Formula	Symmetry	Case	Theory	Calculated band gap [eV]	experimental value
ordered Sn0.9Si0.1	R3m	(0001) plane strained biaxially by +3%, remaining dimensions unchanged	HSE06 hybrid DFT	0.00	-
HfIrCo4	F-43m	-	HSE06 hybrid DFT	0.00	-
ordered Sn0.5Ge0.5S0.5Te0.5	Pmn2_1	-	rVV10	0.61	-
CoRhAs2	Pmn2_1	-	HSE06 hybrid DFT	0.00	-
IrNiCu	I4mm	-	AM05	0.00	-
ordered NaIn0.5Ga0.5Se2	I-4	-	GGA-PBEsol	1.56	-
kesterite copper zinc germanium sulfide	-	-1.5% equibiaxial strain in (110)	rev-vdW-DF2	0.37	unstrained Cu2ZnGeS4 (I-4): band gap = 2.25 eV (single crystal, spectroscopic ellipsometry at room temperature)
RbScIn2Cl6	R3	-	HSE06 hybrid DFT	4.30	-